HSE06 hybrid DFT predicts that InGeAsO$_{6}$ [P312, no. 149] has a calculated E$_{g}$ (direct) of 4.11 eV.
r²SCAN+rVV10 gives Cs$_{4}$IBr$_{3}$ [P4/mmm, no. 123] a calculated E$_{g}$ (direct) of 4.61 eV.
HSE06 hybrid DFT predicts that LaNaSe$_{2}$ [R$\bar{3}$m, no. 166] has a calculated E$_{g}$ (direct) of 3.40 eV.
HSE06 hybrid DFT gives KNaO [Pnma] a calculated E$_{g}$ (direct) of 4.11 eV.
HSE06 hybrid DFT gives PaCsO$_{3}$ [Pm$\bar{3}$m, no. 221] a calculated E$_{g}$ (direct) of 4.93 eV.
HSE06 hybrid DFT gives Mg3BN3 [P63/m] a calculated E$_{g}$ (direct) of 3.79 eV.
HSE06 hybrid DFT gives Be$_{2}$SiO$_{4}$ [I$\bar{4}$2d, no. 122] a calculated E$_{g}$ (direct) of 8.12 eV. When Be2SiO4 (R-3) is measured, the band gap is 8.5 eV (single crystal, 300 K, estimate from VUV reflection and luminescence excitation spectra).
HSE06+D3 predicts that ScAlAs2 [I-42d] has a calculated E$_{g}$ (direct) of 2.11 eV, a D$_{calc}$ of 3.75 g/cm3 and an energy above the lowest-energy combination of other phases of 397 meV per atom.
HSE06 hybrid DFT predicts that Cs$_{2}$HF$_{2}$I [P4/mbm, no. 127] has a calculated E$_{g}$ (direct) of 5.17 eV.
HSE06 hybrid DFT gives Cs$_{2}$Mg$_{2}$S$_{3}$O$_{12}$ [P3, no. 143] a calculated E$_{g}$ (direct) of 6.05 eV.
HSE06 hybrid DFT gives BaSrTe2 [R-3m] a calculated E$_{g}$ (direct) of 2.93 eV.
HSE06 hybrid DFT gives orthorhombic CsCaI3 [Pnma] a calculated E$_{g}$ (direct) of 5.09 eV.
HSE06 hybrid DFT predicts that InNaI$_{2}$ [R$\bar{3}$m, no. 166] has a calculated E$_{g}$ (direct) of 2.84 eV.
HSE06 hybrid DFT gives Al$_{3}$CuP$_{2}$Se$_{2}$ [P$\bar{4}$m2, no. 115] a calculated E$_{g}$ (direct) of 1.89 eV.
HSE06 hybrid DFT gives CuI [P4/nmm, no. 129] a calculated E$_{g}$ (direct) of 2.92 eV. Experiment gives CuI (zincblende, F-43m) a band gap of 3.12 eV (direct, T up to about 10 K).
HSE06 hybrid DFT gives Cs2IBr [Fm-3m] a calculated E$_{g}$ (direct) of 5.37 eV.